DFT results

Compound & Symmetry & Case & Theory & Remark & net spin moment [μ_B/atom] & expt. \\
\hline
hcp nickel & No. 194 & - & vdW-DF-C09 & - & 0.61 & Ni (Fm-3m): saturation moment per atom 0.616 μB \\
Ni3Cu & - & film with its surfaces parallel to the (111) planes, thickness ~8 Å, Pt replacing the outermost Cu atoms & PBE & - & 0.45 & - \\
L12 Fe3Ni & Pm-3m & (111) surface, 8.0 Å film & LDA & - & 1.80 & - \\
monoclinic Fe3Mn3HfSi6 & No. 3 & - & LDA & not the ground state & 0.57 & - \\